Crystal, Space group, System, Method, Result, observed
Cs2PdI4Br2, I4/mmm, -, r²SCAN, net magnetic moment 0.00 μB per atom, -
PbI₂, "P3̄m1, no. 164", -, GGA-PBE, density 5.16 g/cm³; energy above competing phases -674 meV/atom; cohesive energy 2.53 eV/atom, "density 6.2 g/cm³ (300 K), cohesive energy 2.02 eV per atom (heats of formation)"
Cs3MgCl5, I4/mcm, -, r²SCAN+rVV10, density 3.28 g/cm³; energy above competing phases 17 meV/atom; cohesive energy 3.52 eV/atom, -
Sc₃GeB, "Pm3̄m, no. 221", -, GGA-PBE, volume 19.1 Å³ per atom, -
Cd₂MnO₄, "I4₁/amd, no. 141", -, r²SCAN+U, density 6.45 g/cm³; energy above competing phases 261 meV/atom; states at Fermi level 0.05 per eV per atom, -
Mg2PtCuIn2, F222, -, GGA-PBE, net magnetic moment 0.00 μB per atom, -
TlSr₂I₅, "Cc, no. 9", -, GGA-PBE, net magnetic moment 0.00 μB per atom, -
Tl5Te2I, I4/mcm, -, HSE, calculated band gap 0.69 eV, -
SrTiN₂, "P4/nmm, no. 129", -, the RPA on formation and cohesion (on PBEsol's orbitals), cohesive energy by the RPA 5.30 eV per atom, -
LiAsSe₂, "R3̄, no. 148", -, r²SCAN, volume 24.2 Å³ per atom, "LiAsSe2 (Cc): volume 21.74 Å³/atom (100 K, diffraction)"
Cs₃Rb₄Na₂As₃, "P3̄m1, no. 164", -, r²SCAN+rVV10, formation energy -0.43 eV per atom, -
BaCl₃, "Pm3̄m, no. 221", spin-restricted, GGA-PBE, volume 26.7 Å³ per atom, -